Simulation summary

compound  symmetry  system  measured  method  V/N [Å^3/atom]
GeSiO3  Amm2  -  -  MACE-MPA-0 (machine-learned potential)  13
Sn2GeSi  P3m1  -  -  PET-OMAD-S (machine-learned potential)  28
delta-MoN  P6_3mc  (0001) biaxial strain, ε = -1%  unstrained MoN (P63mc): volume = 10.01 Å³/atom (diffraction)  DFT-PBE  10
Hf2Zr3CN4  R-3m  -0.5% biaxial strain in the (0001) plane  -  PET-MAD-S 1.6 (machine-learned potential)  12
Cd4HgTe5  R3m  (0001) biaxial strain, ε = +0.8%  -  PET-OMat-S (machine-learned potential)  37
Rb6Fe2O5  Cm  -  -  PBE+U  24
Ba2VRuO6  P4/mmm  -  -  DFT-PBE  13
Al2Au  I4/mcm  -  Al2Au (Fm-3m): volume = 18.00 Å³/atom (diffraction)  EAM (force field)  19